Calculated properties

cubic calcium fluoride(111) slab by band alignment in G0W0 (on r2SCAN's bands) → G0W0 ionization potential 11.32 eV, E_vac − E_CBM (G_0W_0) -0.30 eV; vs experimental value: CaF2 (Fm-3m): ionisation energy 11.96 eV (printed as work function, counted from valence band top)
Ni13 Zn3(122) slab (Amm2, No. 38) by r2SCAN → surface energy γ 2.04 J m⁻²
Al1 C1 N1 Si1 (P3m1, No. 156), Mn at an interstitial site by r2SCAN, against HSE06's band edges → defect donor level below the conduction band edge 1.34 eV, acceptor level above the VBM 3.32 eV, deepest defect level measured from the nearest band edge 1.73 eV
Au1 Cd1 Sr1(101) slab (Pnma, No. 62) by r2SCAN → electron work function 2.70 eV
lead diselenide(112) slab (I4/mcm, No. 140) by PBEsol → electron work function 4.39 eV
Cu16 Fe7 Mn1 Se32 Sn8 (I-42m, No. 121) by r2SCAN → theoretical density 5.55 g/cm³, formation energy ΔE_cp relative to the most competing phases 25 meV atom⁻¹, crystal binding energy relative to isolated atoms 3.58 eV per atom, electronic DOS g(E_F) 0.00 per eV per atom
Cd1 Cl1 O3 V1 (Pnma, No. 62) by HSE06 → calculated smallest direct band-gap energy E_g,dir 4.21 eV
Al1 B6 Nb2(10-12) slab (P6/mmm, No. 191) by r2SCAN → electron work function 4.30 eV
Ag1 Al1 P2 S6 (C2, No. 5) by r2SCAN+rVV10 → theoretical density 3.18 g/cm³, formation energy ΔE_cp relative to the most competing phases -14 meV atom⁻¹, crystal binding energy relative to isolated atoms 3.78 eV per atom
Ba24 Hf5 Mo1 O36 (P-3, No. 147) by r2SCAN → cell volume per atom 18.2 Å3/atom
Ba2InSbSe5 (Cmc21) by HSE06 → calculated smallest direct band-gap energy E_g,dir 2.03 eV, calculated E_gap with SO coupling 1.45 eV; vs experimental value: band gap 1.92 eV (powder)
Fe3 Ni1(113) slab (Cmmm, No. 65) by r2SCAN → surface energy γ 2.51 J m⁻²
K2ZnF4 (I4/mmm) by r2SCAN+rVV10 → ΔH_f -2.92 eV per atom
Co7 Mn1 (Fm-3m, No. 225) by r2SCAN → RMS Fermi velocity v_F,rms 4.57 10⁵ m/s, a-axis plasma energy ħω_p 5.98 eV, unscreened plasma frequency along b 5.98 eV, plasma frequency ω_p along c 5.98 eV
Ba5 In2 O2 (C2/m, No. 12) by r2SCAN+rVV10 → ΔH_f -1.50 eV per atom
Rh4Ga3Si (R3) by r2SCAN → RMS Fermi velocity v_F,rms 3.85 10⁵ m/s, a-axis plasma energy ħω_p 3.81 eV, unscreened plasma frequency along b 3.81 eV, plasma frequency ω_p along c 3.85 eV
tricalcium disilicate (Ima2, No. 46) by a hybrid's calculation of manganese's light (HSE06 ΔSCF on r2SCAN+U's structure, scaled to measurement) → E_em(Mn²⁺) 2.171 eV
Ga4 Sr1(112) slab (I4/mmm, No. 139) by r2SCAN → electron work function 3.76 eV
La7 Mn1 N16 O8 Ta8(20-1) slab (P1, No. 1) by r2SCAN → surface energy γ 1.51 J m⁻²
Y4Zr3O12 (P-1), (111) surface by r2SCAN → surface energy γ 0.99 J m⁻²
ZrFe3 (P-4m2) by r2SCAN → net magnetization 1.56 μB/atom
Li1 O4 P1 Rb2 (Cmc21, No. 36) by G0W0 with the Bethe-Salpeter equation (from r2SCAN) → calculated optical band gap (G0W0-BSE) 7.21 eV, lowest zero-momentum exciton energy E_X (G0W0/BSE) 7.24 eV, calculated exciton binding energy included in the optical gap 0.97 eV
strontium titanate (R3c, No. 161) by HSE06 → ΔH_f -3.27 eV per atom; vs experimental value: SrTiO3 (perovskite, Pm-3m): formation enthalpy -1653 kJ/mol, or -3.427 eV/atom (galvanic cell measurements)
Ca1 S4 Sn3 (Cm, No. 8) by r2SCAN+rVV10 → bulk modulus B 38 GPa